Computed values

Task: estimate the MACE-MPA-0 (machine-learned potential) result for rhombohedral ordered Sc$_{0.5}$In$_{0.5}$N in R$\bar{3}$m, no. 166 (at 12 gigapascals).
Answer: volume 11 Å³/atom

Task: estimate the DFT (PBEsol) result for NiSi in Pmmn (+2.4% biaxial strain in the (100) plane).
Answer: longest distance from Si to its first shell of neighbours 2.399 Å and strain normal to the (100) plane -3.755 %

Task: estimate the AM05 result for tetragonal ordered GaTe$_{0.5}$S$_{0.5}$ in P4/mmm, no. 123 (at 2 gigapascals).
Answer: volume 21 Å³/atom

Task: estimate the DFT (PBEsol) result for a two-dimensional structure of BiSb$_{3}$Se$_{2}$Te$_{4}$ (uniaxial strain ε$_{yy}$ = +1.6%, y in-plane and ⊥ shortest lattice vector).
Answer: electron affinity 4.5 eV

Q: What does DFT (PBE) give for monoclinic ordered Pb$_{2}$ZnSe$_{0.5}$Te$_{2.5}$ in Pm, no. 6 ((010) biaxial strain, ε = -2.4%)?
A: The energy relative to the unstrained cell is 5.389 meV/atom and the mean in-plane stress, positive in tension is -1.034 GPa.

Task: estimate the MACE-MPA-0 (machine-learned potential) result for Mg2CdZnO4 in C2.
Answer: shear modulus (Hill average) 66.44 GPa, Young's modulus (Hill average) 172.6 GPa, highest zone-centre vibration of the computed cell 574.2 cm⁻¹, energy relative to the R-3m order 12.00 meV/atom, Poisson's ratio (Hill average) 0.299 and longitudinal speed of sound in a polycrystal 6.430 km/s

Task: estimate the r2SCAN meta-GGA result for tetragonal TaVO$_{4}$ in I$\bar{4}$m2, no. 119 (alternating spin-up and spin-down (001) planes).
Answer: largest spin moment on one atom 1.861 μB

Q: What does RPBE give for TaNbC2 in P4/mmm?
A: The elastic Debye temperature is 622.1 K.

Task: estimate the DFT (PBE) result for monoclinic ordered Ge$_{0.25}$Si$_{0.75}$ in Cm, no. 8 ([001] axis strained uniaxially by -1%).
Answer: lattice constant a 10.90 Å, lattice constant b 3.919 Å, lattice constant c 12.78 Å, density 2.862 g/cm³, mean distance to the nearest neighbour 2.374 Å and shortest distance from Ge to its first shell of neighbours 2.390 Å

When PbCsCl3 (Pm-3m) is measured, a = 5.605 Å (perovskite, high-temperature form, above 47 C) and the density is 4.168 g/cm³ (cubic perovskite, 323 K, X-ray).
Q: What does r2SCAN meta-GGA give for α-PbCsCl$_{3}$?
A: The lattice constant a is 5.676 Å, the density is 4.055 g/cm³ and the mean distance to the nearest neighbour is 3.073 Å.

Q: What does DFT (PBEsol) give for orthorhombic NiRu$_{3}$ in Immm, no. 71 (in the unit cell of Ru$_{3}$Al)?
A: The density of states within about 0.2 eV of the Fermi level is 1.245 states/eV per atom and the mean Fermi velocity is 3.012 10⁵ m/s.

Q: What does Stillinger-Weber (force field) give for HgZnS2 in P63mc (+2.25% uniaxial strain along [1-100])?
A: The energy relative to the unstrained cell is 3.027 meV/atom and the uniaxial stress, positive in tension is 1.951 GPa.

Q: What does r2SCAN meta-GGA give for Al5BN3Sb3 in Cm (at 3 GPa)?
A: The density is 4.799 g/cm³, the mean distance to the nearest neighbour is 2.057 Å and the mean distance from the Sb site to its 4 nearest neighbours is 2.778 Å.

Q: What does DFT (PBE) give for rhombohedral ordered CdSe$_{0.5}$Te$_{0.5}$ in R3m, no. 160 (in the unit cell of Hg$_{2}$SeTe) (remark: doubtful: the gap is so narrow that the bands may be crossed or inverted)?
A: The computed smallest direct gap is 0.139 eV.

Q: What does PET-MAD-S 1.6 (machine-learned potential) give for ferroelectric NbLiO$_{3}$?
A: The lowest optical phonon at the zone centre (negative if imaginary) is 158.8 cm⁻¹.

Task: estimate the DFT (PBE) result for Hf2WC3 in I4/mmm (remark: doubtful: it includes the strain energy of another functional's geometry).
Answer: energy of formation -0.6 eV/atom

Q: What does DFT (PBE) give for FeSb2 in Pnnm (-2.25% biaxial strain in the (010) plane) (remark: doubtful)?
A: The density of states within about 0.2 eV of the Fermi level is 0.366 states/eV per atom.

Task: estimate the r2SCAN meta-GGA result for tetragonal AgSrSH in P4/nmm, no. 129 (remark: doubtful).
Answer: hole mass (harmonic mean over directions) 1.058 m_e

Q: What does HSE06@PBE give for monoclinic ordered Na$_{0.5}$Li$_{0.5}$Ta$_{0.5}$Nb$_{0.5}$O$_{3}$ in C2, no. 5 ([001] axis strained uniaxially by -1.5%)?
A: The computed band gap is 5.8 eV.

In the lab, Pb2CO3Br2 (P4/mbm) shows a volume of 19.67 Å³/atom (diffraction).
Q: What does r2SCAN meta-GGA give for Pb2CO3Br2 in P4/mbm?
A: The volume is 20 Å³/atom.

When unstrained PbBr2 (Pnma) is measured, the volume is 30.34 Å³/atom (diffraction).
Q: What does rev-vdW-DF2 give for orthorhombic PbBr$_{2}$ in Cmce, no. 64 ((001) biaxial strain, ε = -0.5%)?
A: The volume is 36 Å³/atom.

In the lab, YF3 (Pnma) at ambient pressure shows a volume of 11.96 Å³/atom (diffraction).
Task: estimate the PET-OMat-S+D3(BJ) (machine-learned potential) result for trigonal YF$_{3}$ in P$\bar{3}$m1, no. 164 (at 12 gigapascals).
Answer: volume 13 Å³/atom

Task: estimate the HSE06 hybrid DFT result for monoclinic ordered In$_{0.5}$Ga$_{0.5}$AlO$_{3}$ in Cm, no. 8 ((010) in-plane biaxial strain of -3%, no out-of-plane cell relaxation).
Answer: computed band gap 5.1 eV

Q: What does DFT (PBE) give for monoclinic AlCuCo in Pm, no. 6?
A: The density of states within about 0.4 eV of the Fermi level is 0.830 states/eV per atom, the spin polarisation near the Fermi level is -41.54 % and the largest spin moment on one atom is 1.050 μB.